{"formula": "cubic K2SiF6(110) slab", "case": "8.8 Å film", "xc": "DFT-PBE", "mean NN distance [Å]": 1.971, "z_max − z_min of the slab's atomic positions [Å]": 8.116, "minimum distance between any two atoms [Å]": 1.704}
{"formula": "2H-AlN", "case": "selenium on the nitrogen site, under +0.75% of biaxial strain in the (0001) plane, 1 in 18", "xc": "rSCAN", "remark": "doubtful", "total spin moment per cell [μB]": 0.333, "largest atomic spin magnetic moment [μB]": 0.009}
{"formula": "SnGe2Si7C2", "sg": "Cm", "xc": "PET-OMat-S (machine-learned potential)", "compression modulus [GPa]": 90}
{"formula": "AlInO3", "sg": "Cm", "xc": "rSCAN", "remark": "doubtful: it includes the strain energy of another functional's geometry", "ΔEf [eV per atom]": -2.47}
{"formula": "NbSi3C4", "sg": "P3m1", "case": "neutral interstitial lithium, 32-atom cell, from the pure elements", "xc": "DFT-PBEsol", "formation enthalpy [eV]": 0.72}
{"formula": "W3PdGe2Si3", "sg": "Fmm2", "xc": "rev-vdW-DF2", "remark": "doubtful: it includes the strain energy of another functional's geometry", "ΔEf [eV per atom]": 0.03}
{"formula": "awaruite (FeNi3)", "xc": "DFT-r2SCAN", "N(E) within ~0.4 eV of EF [states/eV per atom]": 0.608, "spin polarisation in the vicinity of the Fermi level [%]": -57.77, "largest atomic spin magnetic moment [μB]": 3.192, "observed": "ordered moment = 2.97 μB (Cu3Au type (L1_2), for Fe, 298 K, neutron diffraction and magnetization)"}
{"formula": "Zn3Sc(0001) slab", "sg": "P6_3/mmc", "case": "4.4 Å film", "xc": "AM05", "remark": "doubtful: it includes the strain energy of another functional's geometry", "surface energy per unit area [J/m2]": 1.60}
{"formula": "AlGaIn4Sb6", "sg": "Pm", "case": "neutral antimony-on-indium antisite defect (site 4 of 4), 24-atom cell, from the pure elements", "xc": "PET-OMat-S+D3(BJ) (machine-learned potential)", "formation enthalpy [eV]": 1.20}
{"formula": "Al2SeS", "sg": "R3m", "case": "sheet, 4 layers", "xc": "PBE+D3(BJ)", "mean NN distance [Å]": 2.385, "geometric thickness (center to center of the outermost atoms) [Å]": 28.79, "average layer spacing d_avg [Å]": 7.989}
{"formula": "Cd2RbCsF6", "sg": "Fm-3m", "xc": "PBE+SOC", "theoretical Eg [eV]": 3.15}
{"formula": "GaSc3O6", "sg": "R-3", "case": "Zr substituting for Sc (site 1 of 2), 1 in 12", "xc": "DFT-r2SCAN", "cell parameter a [Å]": 5.268, "length of lattice vector c [Å]": 14.64, "mean distance between the dopant and its 6 nearest neighbours [Å]": 2.116, "volume change per atom [%]": 0.844}
{"formula": "Th3YP7Cl", "sg": "Cm", "case": "far pair", "xc": "r2SCAN+SOC", "N(E) within ~0.4 eV of EF [states/eV per atom]": 0.198}
{"formula": "Ga2PAs", "sg": "P3m1", "xc": "DFT-PBEsol", "theoretical Eg [eV]": 0.81, "observed": "Ga2PAs (alloy, F-43m): band gap = 2.0 eV (300 K)"}
{"formula": "InScGe2O7", "sg": "C2", "xc": "DFT-PBE", "electron effective mass [mₑ]": 0.36}
{"formula": "Sn2S3Se", "sg": "Pmc2_1", "case": "isolated sheet, 1 layer", "xc": "PBE0@PBE", "theoretical Eg [eV]": 2.50}